DFT results

NaNF6 (Fm-3m); PBEsol (remark: without LO-TO splitting); highest phonon wavenumber at q = 0 (without LO–TO splitting): 700 cm-1
ordered Ge0.5Sn0.5O2 (Cmmm), +1.5% uniaxial strain along [010]; SevenNet-l3i5 (machine-learned potential) (remark: without LO-TO splitting); highest phonon wavenumber at q = 0 (without LO–TO splitting): 734 cm-1
Cu2GaBTe4 (I-4); PET-OMAD-S (machine-learned potential) (remark: without LO-TO splitting); highest phonon wavenumber at q = 0 (without LO–TO splitting): 496 cm-1
RuPt (P4/mmm), -1.6% biaxial strain in the (001) plane; PET-OMAD-S (machine-learned potential) (remark: without LO-TO splitting); highest phonon wavenumber at q = 0 (without LO–TO splitting): 210 cm-1
YTaO4 (P-4m2), on the lattice of InTaO4; SevenNet-0 (machine-learned potential) (remark: without LO-TO splitting); highest phonon wavenumber at q = 0 (without LO–TO splitting): 672 cm-1; vs experiment: unstrained YTaO4 (M fergusonite (monoclinic)): highest zone-centre phonon = 825 cm⁻¹ (Raman-active modes only, Raman spectroscopy)
rutile GeO2 (P42/mnm), +2.25% shear strain between [100] and [001]; PET-MAD-S 1.6 (machine-learned potential) (remark: without LO-TO splitting); highest phonon wavenumber at q = 0 (without LO–TO splitting): 843 cm-1; vs experiment: unstrained GeO2 (rutile-type, P42/mnm): highest zone-centre phonon = 873 cm⁻¹ (300 K, micro-Raman spectroscopy)
Cu2InAlO4 (C2/m), +1% biaxial strain in the (001) plane; SevenNet-0 (machine-learned potential) (remark: without LO-TO splitting); highest phonon wavenumber at q = 0 (without LO–TO splitting): 656 cm-1
ordered W0.5Mo0.5N (P6_3/mmc), -1.5% biaxial strain in the (0001) plane; PET-OMat-S (machine-learned potential) (remark: without LO-TO splitting); highest phonon wavenumber at q = 0 (without LO–TO splitting): 601 cm-1
ordered Al1.5Ga0.5S3 (R3); MACE-MPA-0 (machine-learned potential) (remark: without LO-TO splitting); highest phonon wavenumber at q = 0 (without LO–TO splitting): 361 cm-1
Ag3BrI2 (P-3m1); PBE (remark: without LO-TO splitting); highest phonon wavenumber at q = 0 (without LO–TO splitting): 107 cm-1
ZrTe2 (P-3m1), -1% biaxial strain in the (0001) plane; PBE+D3(BJ) (remark: without LO-TO splitting); highest phonon wavenumber at q = 0 (without LO–TO splitting): 230 cm-1
Y3Ti3Al2C2 (P4mm); PET-OMat-S (machine-learned potential) (remark: without LO-TO splitting); highest phonon wavenumber at q = 0 (without LO–TO splitting): 683 cm-1
HfZr2SnSe8 (I-4); MACE-MPA-0 (machine-learned potential) (remark: without LO-TO splitting); highest phonon wavenumber at q = 0 (without LO–TO splitting): 202 cm-1
ordered Sb2S1.5Se1.5 (Pm); PET-OMAD-S+D3(BJ) (machine-learned potential) (remark: without LO-TO splitting); highest phonon wavenumber at q = 0 (without LO–TO splitting): 295 cm-1
GaN; LDA (remark: without LO-TO splitting); highest phonon wavenumber at q = 0 (without LO–TO splitting): 698 cm-1; vs experiment: highest zone-centre phonon = 692 cm⁻¹ (300 K, inelastic x-ray scattering)
NbSiC2 (P6_3mc); SevenNet-0 (machine-learned potential) (remark: without LO-TO splitting); highest phonon wavenumber at q = 0 (without LO–TO splitting): 790 cm-1